Computed values

| Formula | Space group | Case | Functional | Volume [Å³ per atom] | experiment |
|---|---|---|---|---|---|
| Sr$_3$NbTi$_2$O$_9$ | No. 123 | - | DFT (PBEsol) | 12 | - |
| alpha-quartz SiO2 | P3121 | -2% uniaxial strain along [0001] | DFT (PBE) | 12 | unstrained SiO2 (P3121): volume = 12.58 Å³/atom (diffraction) |
| Ga$_2$AlSbAs$_2$ | No. 156 | uniaxially strained by -3% along [11$\bar{2}$0] | PET-OMat-S+D3(BJ) (machine-learned potential) | 25 | - |
| AuO2F6 | P-1 | at 4 GPa | r2SCAN+D3(BJ) | 11 | AuO2F6 (P-1) at ambient pressure: volume = 13.27 Å³/atom (diffraction) |
| NaCl-type yttrium monoselenide | - | - | DFT (PBEsol) | 23 | volume = 23.76 Å³/atom (diffraction) |
| HfTiCSi | No. 31 | -2.4% (001) biaxial strain | PET-OMAD-S (machine-learned potential) | 13 | - |
| WMoS4 | Pm | - | PBE+D3(BJ) | 17 | - |
| ZrSiC$_2$ | No. 156 | - | PET-OMat-S (machine-learned potential) | 13 | - |